DFT results

## CrFeCoZn [F-43m], (110) surface, 8.2 Å film
GGA-PBEsol results
remark: doubtful: the result may have an error that comes from the set-up or the analysis
largest spin moment on one atom: 2.540 μB

## La1 Nd1 O3 [P3m1]
GGA-PBEsol results
largest spin moment on one atom: 3.038 μB

## ilmenite NiTiO3 [R-3]
GGA-PBEsol results
remark: not the ground state
largest spin moment on one atom: 1.478 μB
measured: ordered moment 2.25 μB (powder, for Ni, neutron diffraction)

## As1 B1, As-site O (OAs) in a sheet, 1 of 16 replaced
r²SCAN results
largest spin moment on one atom: 0.069 μB

## Cr1 F6 V1 [R-3]
HSE results
largest spin moment on one atom: 2.903 μB

## Cr1 F3 [R-3c]
GGA-PBE results
largest spin moment on one atom: 2.828 μB
measured: ordered moment 3 μB (rhombohedral VF3 type, for Cr, neutron diffraction)

## Ca3BN3 [P4/mmm], neutral N vacancy (5-fold site), 28-atom cell
PBE+D4 results
largest spin moment on one atom: 0.334 μB

## CdZnO2 [R3m], P substituting for O (next to 1 Cd and 3 Zn), 7.14% P
PBE+D3(BJ) results
largest spin moment on one atom: 0.486 μB

## Nb1 O8 V1 Zr2 [I-4]
GGA-PBEsol results
largest spin moment on one atom: 1.327 μB

## Cl6 Ge1 Mn1 [R3], freestanding sheet, 1L
GGA-PBEsol results
largest spin moment on one atom: 4.271 μB

## F4 Mn1 Ni1 [Cmmm]
r²SCAN+rVV10 results
largest spin moment on one atom: 4.147 μB

## Ag1 Mn2 Ni1(110) surface [P4/mmm], 4.1 Å thick film
GGA-PBE results
largest spin moment on one atom: 3.760 μB

## Cu1 Fe1 O1 Se1(11-20) surface [P3m1], 5.2 Å thick film
revPBE results
remark: not the ground state
largest spin moment on one atom: 3.484 μB

## C2 Co1 N2 S2 [C2/m]
r²SCAN+rVV10 results
largest spin moment on one atom: 0.890 μB
measured: ordered moment 3.02 μB (for Co, at 1.5 K, by neutron diffraction, on a powder)

## zircon-type YVO4, neutral vanadium on the Y site, cell size N_atoms = 36
GGA-PBEsol results
remark: doubtful
largest spin moment on one atom: 1.239 μB

## Cr1 Fe1 O3 [R32]
GGA-PBEsol results
largest spin moment on one atom: 3.351 μB